DFT results

Crystal  Symmetry  Case  Theory  Remark  Result  experiment
3R-NbS2  -  2D slab, 1-layer  LDA  -  density of states N(E) averaged over approximately E_F ± 0.2 eV 0.847 states/eV per atom  -
TaWMo3  Cm  -  EAM (force field)  without LO-TO splitting  ω_max(Γ) 263 1/cm  -
WMoS3Te  Pmn2_1  -  MACE-MPA-0+D3(BJ) (machine-learned potential)  -  bulk modulus B 53 GPa  -
(100)-oriented ThCr2Si2-type LaPd2As2 surface  -  t_film = 4.3 Å  WC  doubtful: it includes the strain energy of another functional's geometry  surface energy γ 1.11 J m-2  -
(11-20)-oriented GeS surface  R3m  t_film = 16.9 Å  PBEsol  -  mean NN distance 2.446 Å; vertical distance between the film's topmost and bottommost nuclei 14.95 Å; separation of the closest pair of atoms 2.354 Å  -
In2Al2PSb3  R3m  Ge at the P position (Ge_P), 1/4 substitution  r²SCAN  -  lattice parameter a 4.355 Å; c 43.67 Å; average of the 4 shortest interatomic distances from the doping site 2.578 Å; per-atom volume change ΔV/V_0 0.197 %  -
In2GaSc3N6  P31m  -  PET-OMAD-S (machine-learned potential)  -  bulk modulus B 143 GPa  -
(11-20)-oriented InGa2As2Sb surface  P3m1  t_film = 6.3 Å  PET-OMAD-S (machine-learned potential)  -  surface energy γ 0.53 J m-2  -
(100)-oriented t-ZrO2 surface  -  t_film = 5.4 Å  r²SCAN  -  surface energy γ 1.87 J m-2  ZrO2 (tetragonal, P42/nmc): mean surface energy = 0.9 J/m² (nanostructure, surface enthalpy, nanocrystalline samples, area from XRD crystallite size, oxide melt solution calorimetry)
InGaAlP3  P3m1  (11-20) surface, 4.0 Å film  HSE03  -  calculated lowest direct bandgap 2.702 eV  -
(11-20)-oriented TaSi2C2Sn surface  P3m1  t_film = 9.3 Å  PET-OMat-S (machine-learned potential)  -  surface energy γ 1.53 J m-2  -
gamma′-NbCo3  -  -  MACE-MPA-0 (machine-learned potential)  -  atomic volume 12.2 Å3/atom  -
(001)-oriented CoWP surface  Pnma  t_film = 13.4 Å  r2SCAN+rVV10  -  density of states N(E) averaged over approximately E_F ± 0.2 eV 0.597 states/eV per atom  -
WSe2  -  2D slab  HSE06@PBE  -  E_vac − E_CBM 3.06 eV  -
Ca4Bi2O  I4/mmm  -  r²SCAN  -  lattice parameter a 4.743 Å; c 16.52 Å; ρ 5.309 g/cc; mean NN distance 2.714 Å; mean separation ⟨d⟩ between bismuth and its 9 closest neighbors 3.335 Å  a = 4.719 Å
(001)-oriented Na4OBr2 surface  I4/mmm  t_film = 21.8 Å  LDA  -  ionization energy 4.48 eV  -
W2C  Pbcn  (001) surface, 7.8 Å film  AM05  doubtful: it includes the strain energy of another functional's geometry  surface energy γ 3.91 J m-2  -
(11-20)-oriented WC-type NbN surface  -  t_film = 11.8 Å  RPBE  doubtful: it includes the strain energy of another functional's geometry  surface energy γ 2.64 J m-2  -
TiO2  -  (001) thin film, with a thickness of about 14 Å  HSE06  -  ionization energy 7.60 eV  -
Ta3Zr3Sn2  Pmm2  -  PBE  -  density of states N(E) averaged over approximately E_F ± 0.4 eV 1.215 states/eV per atom  -
tetragonal BiOI  P4/nmm  2D slab, 1-layer  GLLB-SC  -  effective mass of electrons 0.23 m_e  -
(100)-oriented Pb4SnSe5 surface  I4/mmm  t_film = 4.3 Å  PBE  doubtful: it includes the strain energy of another functional's geometry  surface energy γ 0.23 J m-2  -
Ga2AlAs2Sb  Imm2  neutral vacancy on the Al sublattice (V_Al), pure-element reservoirs, 30-atom supercell  PET-OMat-S (machine-learned potential)  -  formation enthalpy 2.27 eV  -
Sb3AsN4  -  2D slab  SCAN  doubtful: it includes the strain energy of another functional's geometry  mixing energy relative to isostructural AsN and SbN sheets 7.359 meV per atom  -
CdSnS2  R3m  sheet, 2 layers  revTPSS  doubtful  E_vac − E_CBM 5.49 eV  -
WMoS4  C2/m  sheet, 1 layer  PBE+D3(BJ)  -  mean NN distance 2.405 Å; height difference Δz between the highest and lowest atoms 3.143 Å; lattice parameter a 3.156 Å; b 5.468 Å  -
ZrGeO4  I4_1/a  -  PET-OMat-S (machine-learned potential)  -  atomic volume 10.8 Å3/atom  volume = 10.41 Å³/atom (diffraction)
PbZr3O4F6  Fm-3m  neutral vacancy on the F sublattice (V_F), pure-element reservoirs, 28-atom supercell  PBE  doubtful: it includes the strain energy of another functional's geometry  formation enthalpy 5.94 eV  -
BaSrTi2O6  Fm-3m  -  LAK  -  ΔE_f -3.47 eV atom⁻¹  -
Mg7Al  P-6m2  -  PBEsol  -  density of states N(E) averaged over approximately E_F ± 0.4 eV 0.419 states/eV per atom  -
Ga2TeSe  -  neutral Se-on-Te antisite in a sheet, 36-atom cell  PBE  -  height difference Δz between the highest and lowest atoms 4.981 Å; average outward breathing displacement of the defect's nearest neighbours -0.051 Å; maximum change in position of a host atom 0.070 Å  -
ε-InSe  -  2D slab, N = 3 layers  LDA  -  reciprocal of the direction-averaged inverse hole effective mass 1.467 m_e  -